Computed values

scandium sesquisulfide (space group C2/m) (ε_[010] = -1.5%, uniaxial) was studied in r²SCAN, where its minimum optical phonon frequency ω_min at the Γ point (imaginary modes negative) equals 85.34 cm^-1, its one-third of the trace of the high-frequency dielectric tensor equals 7.196 and its isotropically averaged refractive index n(λ → ∞) equals 2.683.
Fe4MgY (space group F-43m) was studied in rVV10, where its D(E) averaged from about 0.2 eV below to about 0.2 eV above EF equals 1.188 states/eV per atom, its spin polarisation of the electronic states near the Fermi level equals -31.38 % and its largest local spin magnetic moment μ_spin equals 2.004 μ_B.
Within sX-LDA, ZnMg3S3Se (space group R3m) (+1.5% biaxial strain in the (11-20) plane) is found to have a computed bandgap energy of 2.65 eV.
bcc vanadium (ε_[111] = +0.75%, uniaxial) was studied in GGA-PBEsol, where its c-axis resistivity–mean free path product equals 3.342 10⁻¹⁶ Ω m², its energy difference ΔE with respect to the unstrained lattice equals 0.172 meV per atom and its uniaxial stress σ (positive in tension) equals 0.615 GPa.
LuAgS2 (space group C2) was studied in PET-OMat-S+D3(BJ) (machine-learned potential), where its minimum optical phonon frequency ω_min at the Γ point (imaginary modes negative) equals 48.71 cm^-1, its mean phonon thermal conductivity κph at a temperature of 300 K equals 1.788 W/m-K and its average κL at 300 K (isotopically pure) equals 1.791 W/m-K.
Within GGA-PBEsol, AlGa3P2Sb2 (space group P3m1) (ε_[11-20] = +2%, uniaxial) (remark: without LO-TO splitting) is found to have a highest Γ-point phonon frequency of 414 cm^-1.
PRhSe (space group P213) was studied in OFR2, where its formation energy per atom equals -0.72 eV atom⁻¹.
Experimentally, NbPS (Immm) has a band gap of 0 eV (a metal, no gap). Within HSE, NbPS (space group Immm) is found to have a computed bandgap energy of 0.00 eV.
Experiment gives NiSn (P63/mmc) a volume of 18.18 Å³/atom (diffraction). NiSn (space group Pm-3m) was studied in GGA-PBEsol, where its average volume per atom equals 15.7 Å3/atom.
Ca2LaO6Ta (space group R-3) was studied in MACE-MPA-0 (machine-learned potential), where its minimum optical phonon frequency ω_min at the Γ point (imaginary modes negative) equals 113.7 cm^-1.
Al8CaCdO14 (space group C2) was studied in GGA-PBEsol (remark: without LO-TO splitting), where its highest Γ-point phonon frequency equals 907 cm^-1.
Within r²SCAN, Hf2MnRh (space group P4/mmm) (+1.6% uniaxial strain along [110]) is found to have a minimum optical phonon frequency ω_min at the Γ point (imaginary modes negative) of 80.20 cm^-1.